Simulation summary

r²SCAN run on NiIrSi₂ (space group Pmn2₁, #31) finished: ΔHf = -0.6 eV per atom
GGA-PBE run on Ti₃ZrSi₂Ge₂ (space group Pmm2, #25) finished: ΔHf = -0.5 eV per atom
GGA-PBEsol run on PtZrSn₂S₄Se₄, 2D slab finished: calculated smallest direct gap = 0.595 eV
GGA-PBEsol run on fcc Cr finished: V/N = 11 Å3/atom [measured: volume 12.46 Å³/atom (diffraction)]
LDA run on antifluorite Rb₂S finished: V/N = 35 Å3/atom [measured: volume 37.31 Å³/atom (diffraction)]
GGA-PBE run on MgO finished: calculated band-gap energy = 4.1 eV [measured: band gap 7.8 eV (direct)]
GGA-PBEsol run on ZnAgOsTa (space group P4mm, #99), at 8 GPa finished: density of electronic states g(E) within roughly 0.2 eV on either side of the Fermi level = 0.512 states/eV per atom, average vF = 3.951 10⁵ m/s
r²SCAN run on rocksalt BaSe (space group Fm-3m, #225), at 1.5 GPa finished: electron effective mass = 0.40 m_e
r²SCAN+rVV10 run on NiPS₃ (space group C2/m, #12), -0.5% biaxial strain in the (001) plane finished: a-axis length = 5.770 angstrom, b lattice parameter = 9.996 angstrom, c = 6.630 angstrom, crystal density = 3.373 g/cc, average nearest-neighbor distance = 2.108 angstrom, shortest P–neighbor distance in the first coordination shell = 2.026 angstrom [measured: NiPS3 (monoclinic layered, C2/m): a = 5.816, b = 10.074, c = 6.621 Å (single crystal, 293 K, single-crystal XRD, on the paper's own axes)]
GGA-PBE run on Zn2SnGeO6 (space group R3), +1.5% biaxial strain in the (0001) plane finished: reciprocal of the direction-averaged inverse hole effective mass = 2.809 m_e, strain energy Es = 5.227 meV atom⁻¹, average in-plane stress (σxx + σyy)/2 (tensile > 0) = 5.201 GPa
GGA-PBEsol run on Cu₃ScSe₃ (space group R-3, #148), at 10 GPa finished: V/N = 16 Å3/atom
GGA-PBE run on AuAgKCsCl₆ (space group F-43m, #216) finished: V/N = 28 Å3/atom
WC run on Ga₂PAs (space group Cm, #8), +3% uniaxial strain along [100] finished: strain energy Es = 6.981 meV atom⁻¹, σ_uniaxial (tensile > 0) = 3.402 GPa
PET-OMat-S (machine-learned potential) run on Cd₂AsI (space group R-3m, #166), +1% biaxial strain in the (10-10) plane finished: V/N = 28 Å3/atom
PET-MAD-S 1.6 (machine-learned potential) run on Na₄SSe (space group P4/mmm, #123), +1% biaxial strain in the (001) plane (remark: without LO-TO splitting) finished: highest optical phonon frequency at Γ = 238 1/cm
GGA-PBEsol run on Bi₂MnS₄, 2D slab finished: calculated band-gap energy = 0.8 eV
LAK run on ScSi₂TaO₈ (space group I-4m2, #119) finished: reciprocal of the direction-averaged inverse hole effective mass = 2.463 m_e
HSE run on ScGa3Al2N6 (space group P3m1) finished: calculated smallest direct gap = 3.917 eV
GGA-PBE run on Ga₂FeLaO₆ (space group I-42m, #121) (remark: doubtful: it includes the strain energy of another functional's geometry) finished: ΔHf = -1.8 eV per atom
r²SCAN run on LiNaSb₂Se₄ (space group Pmm2, #25) finished: V/N = 25 Å3/atom
PET-OMat-S (machine-learned potential) run on Re3B (space group Cmcm), +2% uniaxial strain along [100], other dimensions held finished: strain energy Es = 7.919 meV atom⁻¹, σ_uniaxial (tensile > 0) = 9.859 GPa
GGA-PBEsol run on Fe3CoB4 (space group Pm) finished: density of electronic states g(E) within roughly 0.2 eV on either side of the Fermi level = 0.718 states/eV per atom, spin polarisation in the vicinity of the Fermi level = -74.45 %, largest single-site spin moment (m_max) = 1.190 μ_B
MS2 run on Sn2SSe (space group R-3m) (remark: doubtful: it includes the strain energy of another functional's geometry) finished: ΔHf = -0.4 eV per atom
GGA-PBEsol run on TiSi₃O₈ (space group Cmmm, #65) (remark: without LO-TO splitting) finished: highest optical phonon frequency at Γ = 895 1/cm